First-principles data

crystal; symmetry; case; functional; remark; result; observed
tetragonal barium dioxide; -; -; r2SCAN; doubtful: two programs disagree under PBEsol; "lattice constant c 6.857 angstrom; d_min(Ba–first shell) 2.688 angstrom"; a = 3.811, c = 6.822 Å (diffraction)
Fe2Ge2La; I4/mmm; +0.8% uniaxial strain parallel to [100]; r2SCAN; -; "lattice constant c 10.08 angstrom; calculated density 7.635 g/cm3; nearest-neighbor distance averaged over all atoms 2.506 angstrom; d_min(Fe–first shell) 2.322 angstrom; longest Fe–neighbour distance in the first coordination sphere 2.331 angstrom; mean lateral strain ε_lat -0.251 %"; unstrained Fe2Ge2La (CeAl2Ga2 type, I4/mmm): a = 4.11, c = 10.581 Å
delafossite CuO2Sc; R-3m; -2.4% uniaxial strain parallel to [1-100]; r2SCAN; -; "lattice constant c 17.12 angstrom; calculated density 4.651 g/cm3; nearest-neighbor distance averaged over all atoms 1.891 angstrom; d_min(O–first shell) 1.823 angstrom; longest O–neighbour distance in the first coordination sphere 1.823 angstrom; mean lateral strain ε_lat 0.544 %"; unstrained CuO2Sc (3-layer polytype, R-3m): a = 3.22, c = 17.1 Å (powder)
SnS; P3m1; +1.5% biaxial strain in the (0001) plane; r²SCAN+rVV10; doubtful: two programs disagree under rev-vdW-DF2; lattice constant c 4.453 angstrom; -
Ag2I4Te; I4/m; (100) in-plane biaxial strain of -0.8%; HSE06; -; "lattice constant c 7.805 angstrom; calculated density 5.161 g/cm3; nearest-neighbor distance averaged over all atoms 2.889 angstrom; d_min(Ag–first shell) 2.875 angstrom; longest Ag–neighbour distance in the first coordination sphere 2.877 angstrom; relative change in the (100) interplanar spacing -0.034 %"; -
BaO3Sb; R-3; (11-20) in-plane biaxial strain of -1.5%; HSE06; -; "lattice constant c 14.40 angstrom; calculated density 6.836 g/cm3; nearest-neighbor distance averaged over all atoms 2.171 angstrom; d_min(O–first shell) 1.988 angstrom; longest O–neighbour distance in the first coordination sphere 2.249 angstrom; relative change in the (11-20) interplanar spacing 1.379 %"; -
scheelite-type strontium molybdate(VI); -; (100) in-plane biaxial strain of +4.5%; r2SCAN; -; "lattice constant c 12.52 angstrom; calculated density 4.471 g/cm3; nearest-neighbor distance averaged over all atoms 1.918 angstrom; d_min(Mo–first shell) 1.773 angstrom; longest Mo–neighbour distance in the first coordination sphere 1.781 angstrom; relative change in the (100) interplanar spacing -4.023 %"; unstrained SrMoO4 (I41/a): a = 5.39, c = 12.021 Å (diffraction), density 4.662 g/cm³ (298 K)
AsBeLi; P4/nmm; (100) in-plane biaxial strain of +3%; PBEsol; -; "lattice constant c 6.337 angstrom; calculated density 3.362 g/cm3; nearest-neighbor distance averaged over all atoms 2.457 angstrom; d_min(As–first shell) 2.314 angstrom; longest As–neighbour distance in the first coordination sphere 2.368 angstrom; relative change in the (100) interplanar spacing -0.468 %"; "unstrained AsBeLi (P4/nmm): a = 3.749, c = 6.219 Å (X-ray diffraction); unstrained AsBeLi (ZrSiS type, P4/nmm): density 3.41 g/cm³ (single crystal)"
LaCu2Ga3; P6/mmm; -0.8% biaxial strain in the (10-10) plane; r2SCAN; -; "lattice constant c 4.070 angstrom; calculated density 7.682 g/cm3; nearest-neighbor distance averaged over all atoms 2.652 angstrom; d_min(Cu–first shell) 2.555 angstrom; longest Cu–neighbour distance in the first coordination sphere 2.580 angstrom; relative change in the (10-10) interplanar spacing 0.723 %"; -
BaHgAsH; P4/nmm; -1.5% biaxial strain in the (001) plane; PBEsol; doubtful; lattice constant c 8.683 angstrom; -
tribarium diarsenide (Ba3As2); P-3m1; -; PBEsol; doubtful; lattice constant c 6.865 angstrom; -
Ruddlesden-Popper dibarium stannate; I4/mmm; +1.5% uniaxial strain parallel to [100]; r2SCAN; -; "lattice constant c 13.26 angstrom; calculated density 6.534 g/cm3; nearest-neighbor distance averaged over all atoms 2.234 angstrom; d_min(Sn–first shell) 2.065 angstrom; longest Sn–neighbour distance in the first coordination sphere 2.112 angstrom; mean lateral strain ε_lat -0.341 %"; "Ba2SnO4 (I4/mmm): density 6.4 g/cm³ (nanostructure, experimental, nanocrystalline powder, hydrostatic in toluene); unstrained Ba2SnO4 (K2MgF4 type, I4/mmm): a = 4.14, c = 13.295 Å"
CoRuScZr; P4mm; (100) in-plane biaxial strain of -2.4%; r2SCAN; -; "lattice constant c 6.157 angstrom; calculated density 7.852 g/cm3; nearest-neighbor distance averaged over all atoms 2.718 angstrom; d_min(Co–first shell) 2.698 angstrom; longest Co–neighbour distance in the first coordination sphere 3.253 angstrom; relative change in the (100) interplanar spacing 1.504 %"; -
rhombohedral C3S; R3m; (10-10) in-plane biaxial strain of -3.6%; PBEsol; -; "lattice constant c 24.16 angstrom; calculated density 3.273 g/cm3; nearest-neighbor distance averaged over all atoms 1.916 angstrom; d_min(Ca–first shell) 2.241 angstrom; longest Ca–neighbour distance in the first coordination sphere 2.536 angstrom; relative change in the (10-10) interplanar spacing 2.816 %"; unstrained Ca3SiO5 (hatrurite, R3m): a = 7.15, c = 25.56 Å, density 3.02 g/cm³ (X-ray density)
LaYV2O8; I-4; -1% biaxial strain in the (100) plane; r2SCAN; -; "lattice constant c 11.46 angstrom; calculated density 5.066 g/cm3; nearest-neighbor distance averaged over all atoms 1.837 angstrom; d_min(O–first shell) 1.716 angstrom; longest O–neighbour distance in the first coordination sphere 1.722 angstrom; relative change in the (100) interplanar spacing 1.067 %"; -
Cl4Cs2Yb; I4/mmm; (001) in-plane biaxial strain of +0.75%; PBEsol; -; "lattice constant c 16.94 angstrom; calculated density 4.042 g/cm3; nearest-neighbor distance averaged over all atoms 2.867 angstrom; relative change in the (001) interplanar spacing -0.352 %"; -
delafossite AgInO2; R-3m; -1% uniaxial strain along [11-20]; PBEsol; -; "lattice constant c 18.87 angstrom; calculated density 7.288 g/cm3; nearest-neighbor distance averaged over all atoms 2.092 angstrom; d_min(In–first shell) 2.168 angstrom; longest In–neighbour distance in the first coordination sphere 2.178 angstrom; mean lateral strain ε_lat 0.260 %"; unstrained AgInO2 (3-layer polytype, R-3m): a = 3.276, c = 18.875 Å (powder X-ray diffraction)
D019 Fe3Ga; -; (10-10) in-plane biaxial strain of +0.8%; PBEsol; -; "lattice constant c 4.145 angstrom; calculated density 8.450 g/cm3; nearest-neighbor distance averaged over all atoms 2.463 angstrom; d_min(Fe–first shell) 2.438 angstrom; longest Fe–neighbour distance in the first coordination sphere 2.672 angstrom; relative change in the (10-10) interplanar spacing -0.640 %"; -
wurtzite cadmium(II) selenide; -; (10-10) in-plane biaxial strain of +2%; r2SCAN; -; "lattice constant c 7.226 angstrom; calculated density 5.399 g/cm3; nearest-neighbor distance averaged over all atoms 2.664 angstrom; d_min(Cd–first shell) 2.664 angstrom; longest Cd–neighbour distance in the first coordination sphere 2.685 angstrom; relative change in the (10-10) interplanar spacing -2.223 %"; "unstrained CdSe (P63mc): density 5.74 g/cm³ (300 K); unstrained CdSe (wurtzite, P63mc): a = 4.3, c = 7.002 Å"
BiGaMg2O6; R3; (10-10) in-plane biaxial strain of -1.5%; r2SCAN; -; "lattice constant c 13.73 angstrom; calculated density 6.550 g/cm3; nearest-neighbor distance averaged over all atoms 1.985 angstrom; d_min(Mg–first shell) 2.001 angstrom; longest Mg–neighbour distance in the first coordination sphere 2.157 angstrom; relative change in the (10-10) interplanar spacing 1.146 %"; -
AlB2BaGaO7; R3; +1.2% uniaxial strain parallel to [11-20]; r2SCAN; -; "lattice constant c 24.81 angstrom; calculated density 3.341 g/cm3; nearest-neighbor distance averaged over all atoms 1.565 angstrom; d_min(Ga–first shell) 1.748 angstrom; longest Ga–neighbour distance in the first coordination sphere 1.868 angstrom; mean lateral strain ε_lat -0.630 %"; -
BaSe2S; P-421m; -2% uniaxial strain along [100]; HSE06; -; "lattice constant c 4.372 angstrom; calculated density 4.858 g/cm3; nearest-neighbor distance averaged over all atoms 2.498 angstrom; d_min(S–first shell) 2.227 angstrom; longest S–neighbour distance in the first coordination sphere 2.227 angstrom; mean lateral strain ε_lat 0.750 %"; -
PdF4; Fdd2; -; r2SCAN; doubtful; lattice constant c 5.792 angstrom; c = 5.84 Å (296 K, X-ray powder diffraction, on the paper's own axes)
BaSr3Ni4Si4; I4mm; +2.25% biaxial strain in the (100) plane; r2SCAN; -; "lattice constant c 18.55 angstrom; calculated density 4.086 g/cm3; nearest-neighbor distance averaged over all atoms 2.599 angstrom; d_min(Ni–first shell) 2.277 angstrom; longest Ni–neighbour distance in the first coordination sphere 2.290 angstrom; relative change in the (100) interplanar spacing -1.091 %"; -
chalcopyrite CdSb2Sn; -; (100) in-plane biaxial strain of -1.2%; r2SCAN; -; "lattice constant c 12.82 angstrom; calculated density 5.695 g/cm3; nearest-neighbor distance averaged over all atoms 2.820 angstrom; d_min(Cd–first shell) 2.818 angstrom; longest Cd–neighbour distance in the first coordination sphere 2.818 angstrom; relative change in the (100) interplanar spacing 1.329 %"; -
BaBO3; P1; at 1.5 GPa; r2SCAN; -; "lattice constant c 7.952 angstrom; nearest-neighbor distance averaged over all atoms 1.625 angstrom; d_min(B–first shell) 1.327 angstrom"; -
InPbCrF6; P3; -; rVV10; doubtful; "lattice constant c 4.665 angstrom; Pb-site bond length averaged over the 3 nearest neighbours 2.496 angstrom"; -
AuCu3Li4; P4/mmm; -; r2SCAN; doubtful: two programs disagree under PBEsol; lattice constant c 7.748 angstrom; -
PtF4; Fdd2; -; PBEsol; doubtful; lattice constant c 5.893 angstrom; a = 9.284, b = 9.59, c = 5.712 Å (293 K, diffraction, on the paper's own axes)
Au2Cd2La; I4/mmm; -; PBEsol; doubtful; lattice constant c 13.08 angstrom; -
hafnium molybdate (HfMo2O8); P-3m1; (0001) in-plane biaxial strain of -1.2%; HSE06+D3; doubtful: two programs disagree under rVV10; "lattice constant c 6.256 angstrom; relative change in the (0001) interplanar spacing 2.382 %"; -
ClF3Sn2; Cmcm; -; r2SCAN; doubtful: two programs disagree under PBEsol; "lattice constant c 8.774 angstrom; Cl-site bond length averaged over the 15 nearest neighbours 3.588 angstrom"; -